{"compound": "SrGeO₄H₂", "space_group": "I4̄2d, tetragonal", "method": "DFT (r2SCAN)", "E_f [eV/atom]": -1.97}
{"compound": "CrB-type YbSi", "method": "DFT (r2SCAN)", "E_f [eV/atom]": -0.73, "experiment": "formation enthalpy = -102.2 kJ/mol (298 K, Knudsen effusion mass spectrometry and weight loss)"}
{"compound": "BiAlO₃", "space_group": "Pcca, orthorhombic", "method": "DFT (r2SCAN)", "E_f [eV/atom]": -2.27}
{"compound": "copper trifluoride", "space_group": "R3̄c, rhombohedral", "method": "DFT (r2SCAN)", "E_f [eV/atom]": -1.66}